When CuBTe₂ (I4̄2d) is calculated with r2SCAN meta-GGA, the atomic volume is 21.9 Å^3/atom. We ran r2SCAN meta-GGA on Ca₃Ag₄I₁₀ (P1̄) and found that its atomic volume is 38.8 Å^3/atom. We ran r2SCAN meta-GGA on RaTcO3 (R-3m) and found that its atomic volume is 14.7 Å^3/atom. We ran r2SCAN meta-GGA on Sc₂OsB₂ (Cmmm) and found that its atomic volume is 12.8 Å^3/atom. We ran r2SCAN meta-GGA on LiZr3N4 (Pm-3m) and found that its atomic volume is 11.4 Å^3/atom. When zinc-blende BeS (F4̄3m) is calculated with r2SCAN+rVV10, the atomic volume is 14.4 Å^3/atom. We ran r2SCAN+U on NiGeO₃ (C2/m) and found that its atomic volume is 10.7 Å^3/atom. When TiO₂ (Pbcn) is calculated with HSE06 hybrid DFT, the atomic volume is 10.2 Å^3/atom. Measurements on TiO2 (P42/mnm) find a volume of 10.41 Å³/atom (diffraction). We ran r2SCAN meta-GGA on Ba₂In₂BrF₃ (Cmcm) and found that its atomic volume is 26.3 Å^3/atom. When In₄Ta₄O₃(CN₂)F₁₆ (I4mm) (ISPIN = 1) is calculated with HSE06 hybrid DFT, the atomic volume is 21.5 Å^3/atom. When Sr₂PtIn₂As₃ (P6̄m2) is calculated with r2SCAN+rVV10, the atomic volume is 26.4 Å^3/atom. We ran r2SCAN meta-GGA on CoSbSe (P213) and found that its atomic volume is 18.1 Å^3/atom. We ran r2SCAN meta-GGA on Zr₂NbO₂N₃ (Cmc2₁) and found that its atomic volume is 13.8 Å^3/atom. We ran r2SCAN meta-GGA on La₃Ga₃Cr₂O₁₂ (Ia3̄d) and found that its atomic volume is 12.7 Å^3/atom. We ran HSE06 hybrid DFT on Al₆WO₁₂ (R3̄) and found that its atomic volume is 8.8 Å^3/atom. We ran r2SCAN+rVV10 on GeMo₄Se₈ (F4̄3m) and found that its atomic volume is 20.4 Å^3/atom.